| Crystal | Space group | System | Theory | Remark | Result | measured |
|---|---|---|---|---|---|---|
| VFe3PtNi | Pmm2 | at 2.5 GPa | r²SCAN | doubtful | density of states N(E) averaged over approximately EF ± 0.2 eV 0.702 states/eV per atom; spin polarization around the Fermi energy -47.28 %; maximum site-projected spin moment 2.947 μ_B | - |
| Ni2AuZn | P4/mmm, #123 | at 7.5 GPa | HISS | doubtful: the cell isn't fully relaxed | theoretical Eg 0.00 eV | - |
| TiSn2S6 | P-31m, #162 | - | r2SCAN+rVV10 | - | theoretical Eg 0.35 eV | - |
| orthorhombic MnAl6 | - | - | r2SCAN+rVV10 | - | density of states N(E) averaged over approximately EF ± 0.4 eV 0.314 states/eV per atom | - |
| ruthenia | P42/mnm, #136 | under biaxial strain of -2% in the (001) plane | r²SCAN | - | theoretical Eg 0.00 eV | unstrained RuO2 (P42/mnm): band gap 0 eV (a metal, no gap) |
| BaZn2As2 | P-3m1, #164 | - | HSE06 | doubtful: it includes the strain energy of another functional's geometry | formation energy from the elements -0.79 eV/atom | - |
| Cd2ZnTe3 | P3m1, #156 | - | MACE-MPA-0 (machine-learned potential) | - | isotropic shear modulus μ (Hill approximation) 13.55 GPa; Young's modulus (Voigt–Reuss–Hill average) 36.18 GPa; elastic stiffness constant C11 57.78 GPa; elastic stiffness constant C12 26.90 GPa; elastic stiffness constant C13 23.09 GPa; elastic stiffness constant C33 68.08 GPa | - |
| GeSi8C | R3m, #160 | fixed SnSi8C cell | PBEsol | - | density of states N(E) averaged over approximately EF ± 0.2 eV 0.078 states/eV per atom; isotropic shear modulus μ (Hill approximation) 55.55 GPa; Young's modulus (Voigt–Reuss–Hill average) 134.9 GPa; elastic stiffness constant C11 146.9 GPa; elastic stiffness constant C12 48.27 GPa; elastic stiffness constant C13 31.55 GPa | - |
| Tl2PbBr4 | C2/m | -2.4% uniaxial strain along [100] | HSE06 | - | theoretical minimum vertical band gap 2.949 eV; total energy per atom referenced to zero strain 0.405 meV per atom; uniaxial stress σ (positive in tension) -0.124 GPa | - |
| TiVO4 | I-4m2, #119 | - | r²SCAN | - | magnetization M 0.17 Bohr magnetons per atom | - |
| Nb3MoRu2 | P4/mmm, #123 | under biaxial strain of -2% in the (001) plane | BEEF-vdW | - | theoretical Eg 0.00 eV | - |
| CuZrPO5 | C2/c, #15 | - | r²SCAN | doubtful | electron effective mass 1.49 m_e | - |
| CuAgSn6 | R-3, #148 | - | PET-OMat-S (machine-learned potential) | without LO-TO splitting | top zone-centre optical mode 175 cm⁻¹ | - |
| TaNbRu4Co2 | Pmm2 | - | SevenNet-0 (machine-learned potential) | - | formation energy from the elements -0.14 eV/atom | - |
| WNbSi4C6 | P3m1, #156 | - | r²SCAN | - | formation energy from the elements 0.00 eV/atom | - |
| PbMn2Cl6 | P-31m, #162 | under uniaxial strain of -1% in the [0001] direction | LDA | - | magnetization M 1.11 Bohr magnetons per atom | - |
| La2Ir3GaSi4 | P-4m2, #115 | - | HSE06 | - | density of states N(E) averaged over approximately EF ± 0.2 eV 0.401 states/eV per atom | - |
| E-phase TiNiSi | - | +1.2% [010]/[001] shear strain | PBEsol | - | density of states N(E) averaged over approximately EF ± 0.4 eV 0.533 states/eV per atom; total energy per atom referenced to zero strain 0.706 meV per atom; τ 1.472 GPa | - |
| Au6InGe | Fmmm, #69 | - | PBEsol | - | density of states N(E) averaged over approximately EF ± 0.4 eV 0.306 states/eV per atom | - |
| Pt5Al6 | Immm, #71 | - | BEEF-vdW | - | formation energy from the elements -0.89 eV/atom | - |
| VMnCoCu | Pmmm, #47 | - | r²SCAN | doubtful | atomic volume 12.1 Å³/atom | - |
| GeSi2 | P-3m1 | - | GFN1-xTB (tight binding) | - | theoretical Eg 0.23 eV | - |
| TaCo3Al2 | P4/mmm, #123 | - | r²SCAN | - | ρ 9.412 g/cm3; mean nearest-neighbour distance 2.475 Å; a-axis lattice constant 2.785 Å; cell parameter along the c axis 9.367 Å; mean distance d_avg of the 12 nearest atoms from the Ta site 2.708 Å | - |
| rhenium ditelluride | P-6m2, #187 | - | HSE06 | - | theoretical Eg 0.00 eV | - |